First-principles data

BaUO4 (space group I41/a, tetragonal) was studied in DFT-r2SCAN, where its crystal density equals 7.76 g/cm^3 and its E_coh per atom equals 6.34 eV per atom. Experimentally, BaUO4 (orthorhombic, Pbcm) has a density of 7.56 g/cm³ (298 K).

Cs2PbTe2 (space group Cmc21, orthorhombic) was studied in DFT-PBE, where its ΔH_f equals -0.81 eV per atom.

HgIBr (space group Cmc21, orthorhombic) was studied in G0W0 with spin-orbit coupling, where its computed bandgap energy equals 3.42 eV. As measured, HgIBr (alloy, Cmc21) has a band gap of 2.7 eV (approximate absorption edge from UV-vis diffuse reflectance).

Li2AuGe (space group F-43m, cubic) was studied in DFT-PBE, where its ΔH_f equals -0.49 eV per atom.

Within DFT-r2SCAN, NaAl2F7 (space group Imma, orthorhombic) is found to have an average volume per atom of 12.1 Å³/atom.

GaAlN2 (space group P3m1, trigonal) was studied in DFT-HSE06, where its average volume per atom equals 10.9 Å³/atom.

Within DFT-r2SCAN, Al5C3N (space group P63mc, hexagonal) is found to have a computed bandgap energy of 1.15 eV. When Al5C3N (alloy, P63/mmc) is measured, the band gap is 2.2 eV.

Within r2SCAN+U, CrF3 (space group Pm-3m, cubic) is found to have a site magnetic moment (max.) of 2.39 μB, a μ_0M of 0.00 T and a lowest energy among non-FM spin configurations, referenced to FM of -60 meV per magnetic atom. When CrF3 (R-3c) is measured, the ordered moment is 3 μB (for Cr, 4.2 K).

U5O13 (space group P2/m, monoclinic) was studied in r2SCAN+rVV10, where its ΔH_f equals -3.36 eV per atom.

Within DFT-r2SCAN, Mn3Rh3Ir2 (space group Cmmm, orthorhombic) is found to have a site magnetic moment (max.) of 3.59 μB, a μ_0M of 0.28 T, a Fermi-level spin polarization magnitude of 40 % and a lowest energy among non-FM spin configurations, referenced to FM of -163 meV per magnetic atom.

HfCrB4 (space group Cmmm) was studied in DFT-PBE, where its ΔH_f equals -0.68 eV per atom.

Within DFT-r2SCAN, BaPdTiS3 (space group Cmcm) (remark: the magnetic order is undecided) is found to have a magnetic moment per atom of 0.02 μB/atom.

Within r2SCAN+U+rVV10, CaMn2Br6 (space group Pnnm, orthorhombic) is found to have a maximal altermagnetic spin-splitting energy of 0.19 eV, a mean altermagnetic spin-splitting energy ⟨ΔE⟩ of 0.036 eV and a stabilization energy of the best altermagnetic state over the best non-altermagnetic state of 1.2 meV per magnetic atom.

Within r2SCAN+rVV10, Na2CuBe3P3 (space group P-6m2, hexagonal) is found to have an average volume per atom of 16.6 Å³/atom.

Within r2SCAN with independent particles and HSE06's gap, La2ZnPtO6 (space group P21/c) (gap: HSE06, wavelength: 589, thickness: 500) is found to have an ε_∞ (IPA) of 5.25.

CsBiCoO4 (space group P63, hexagonal) was studied in r2SCAN+U, where its site magnetic moment (max.) equals 2.43 μB, its μ_0M equals 0.00 T and its lowest energy among non-FM spin configurations, referenced to FM equals -8.1 meV per magnetic atom.